Calculated properties

Compound, Space group, lab value, Functional, Remark, Result
K2TlGdI6, C2, -, hybrid DFT (HSE06), -, "calculated smallest direct band-gap energy Eg,dir 3.99 eV; calculated energy gap including spin-orbit interaction 3.56 eV"
Ca3Rh(CN)3, #176, -, DFT (r2SCAN), -, C11 111 GPa; C12 74.5 GPa; C13 32.5 GPa; C33 135 GPa; C44 22.5 GPa
TlAgCrCl6, #5, -, r²SCAN+U+rVV10, -, electron DOS effective mass 11 m_0; conduction band effective density of states Nc at 300 K 9.7e+20 per cm³; energy offset of the next same-spin conduction band 1.69 eV; mh 2.2 m_0; mdh* 2.5 m_0; valence band effective density of states Nv at 300 K 9.7e+19 per cm³
Zr6Ir7Ga16, Fm-3m, -, DFT (r2SCAN), -, CIELAB lightness L* 78; a* -3; CIELAB yellow-blue coordinate b* -1; C* 3
Pd7SnBi2P2, #139, -, DFT (r2SCAN), -, interband contribution to ε2 at 0.5 eV 60; interband contribution to ε2 at 0.75 eV 39; interband contribution to ε2 at 1 eV 37; interband contribution to ε2 at 1.25 eV 50; interband contribution to ε2 at 1.5 eV 39; interband contribution to ε2 at 2 eV 24
KPb2PuBr8, P2/m, -, r²SCAN+U, -, electric field gradient (EFG) Vzz at potassium nuclei 0.53 ×10²¹ V/m²; K quadrupolar asymmetry parameter ηQ 0.75; absolute value of the nuclear quadrupole coupling constant of potassium 0.775 MHz; K NQR frequency ν_NQR (highest line) 0.423 MHz; electric field gradient (EFG) Vzz at lead nuclei -8.00 ×10²¹ V/m²; Pb quadrupolar asymmetry parameter ηQ 0.41
TbN, #225, bulk modulus 176 GPa (high-pressure X-ray powder diffraction to 43 GPa), DFT (r2SCAN), 4f levels left out, band gap pressure coefficient -12.5 meV/GPa; calculated change in band gap per unit volumetric strain 2.15 eV; calculated change in the smallest direct energy gap per unit volumetric strain 3.10 eV; bulk modulus under hydrostatic loading 171 GPa
CaZrSiO5, #15, -, DFT (r2SCAN), -, absolute value of the nuclear quadrupole coupling constant of zirconium 63.9 MHz; Zr NQR frequency ν_NQR (highest line) 18.9 MHz; electric field gradient (EFG) Vzz at silicon nuclei -0.90 ×10²¹ V/m²; Si quadrupolar asymmetry parameter ηQ 0.87